Calculated properties

Formula & Symmetry & Case & Functional & Remark & Result & measured \\
\hline
tetragonal YRh2Sn & P4/mmm & neutral vacant Sn site, 32-atom cell & HSE06 & - & density of states within about 0.4 eV of the Fermi level 0.303 states/eV per atom & - \\
TiCl2 & - & 2D sheet & rMS-RPBEl & - & ionization energy 4.08 eV & - \\
CrMo2CN2 & P-6m2 & (11-20) surface, 5.6 Å film & r²SCAN & - & surface energy 2.73 J/m2 & - \\
V4MoRh5 & P4/mmm & - & rSCAN & - & density of states within about 0.4 eV of the Fermi level 0.956 states/eV per atom & - \\
MnPt4Co3Ni & Imm2 & - & HSE06 & - & theoretical band gap 0.00 eV & - \\
trigonal In2Ga2P3Sb & P3m1 & Ge incorporated on the P sublattice (site 1 of 3), 1 in 12 & PBEsol & - & theoretical gap between filled and empty levels 0.000 eV & - \\
tetragonal Ag2Al & P4/nmm & Cu incorporated on the Ag sublattice (next to 12 Ag), 1 in 16 & HSE06 & - & substitution energy 0.28 eV & - \\
ZrTi3Nb3 & - & slab model of the (001) surface, about 15 Å thick (on the ordered crystal's own axes) & optB88-vdW & - & work function 3.55 eV & - \\
trigonal MgPb2SSe2 & P3m1 & - & LDA & doubtful: it includes the strain energy of another functional's geometry & energy of formation -0.78 eV/atom & - \\
Li2IrCl6 & R-3 & sheet, 1 layer & vdW-DF & - & density of states within about 0.2 eV of the Fermi level 0.781 states/eV per atom & - \\
tetragonal Zr4GaSi(101) surface & P4/mcc & 4.1 Å film & HSE06 & - & theoretical band gap 0.00 eV & - \\
monoclinic Ag2In2S3Te & C2 & As incorporated on the Te sublattice, 20% As & mBJ & - & net spin moment of the cell 1 μB; largest spin moment on one atom 0.315 μB & - \\
WVS3Te & P3m1 & As substituting for S (site 5 of 6), 1 in 18 & rVV10 & - & density of states within about 0.4 eV of the Fermi level 0.371 states/eV per atom; spin polarisation near the Fermi level -13.12 %; net spin moment of the cell 2.441 μB; largest spin moment on one atom 0.692 μB & - \\
monoclinic Ti3GaAl2 & C2/m & - & r²SCAN & - & density of states within about 0.2 eV of the Fermi level 0.740 states/eV per atom & - \\
orthorhombic Bi2Te3 & Pnma & 2D sheet, 2 layers & TM & - & theoretical band gap 0.93 eV & Bi2Te3 (rhombohedral tetradymite, R-3m): band gap 0.14 eV (film, 10 layers, 300 K, ARPES) \\
chalcopyrite AgAlS2 & - & Pd incorporated on the Al sublattice, 1 in 8 & r²SCAN & - & theoretical widest gap near the Fermi level 1.421 eV; theoretical gap between filled and empty levels 0.244 eV & undoped AgAlS2 (I-42d): band gap 3.13 eV (single crystal, room-temperature gap) \\
hexagonal Ti2ZnN & P63/mmc & Si incorporated on the Zn sublattice, 25% Si & HSEsol & - & density of states within about 0.4 eV of the Fermi level 0.349 states/eV per atom & - \\
tetragonal Zr4FeCo & I422 & Hf incorporated on the Zr sublattice, 1 in 16 & SOGGA & doubtful: it includes the strain energy of another functional's geometry & substitution energy -0.07 eV & - \\
trigonal Pb2CdI6 & P-31m & 2D sheet, 1 layer & HSE12 & - & ionization energy 7.01 eV & - \\
tetragonal SrZr2Pt2 & I4/mmm & neutral Zr self-interstitial, 25-atom cell & r²SCAN & - & largest shift of a host atom 0.635 Å & - \\
Co5Ni4Cu2Ag & Cm & - & EAM (force field) & - & bulk modulus 143 GPa & - \\
monoclinic KHgSe(001) surface & C2/m & 21.7 Å film & r²SCAN & - & surface energy 0.17 J/m2 & - \\
CdSn4Se5 & - & (001) film, about 15 Å thick ({100} on the underlying cubic axes), with S for the outermost Se & HSE06 & - & density of states within about 0.2 eV of the Fermi level 0.089 states/eV per atom & - \\
monoclinic Sc3GeTe2(010) surface & C2/c & 6.0 Å film & HSE06 & doubtful: it includes the strain energy of another functional's geometry & surface energy 1.41 J/m2 & - \\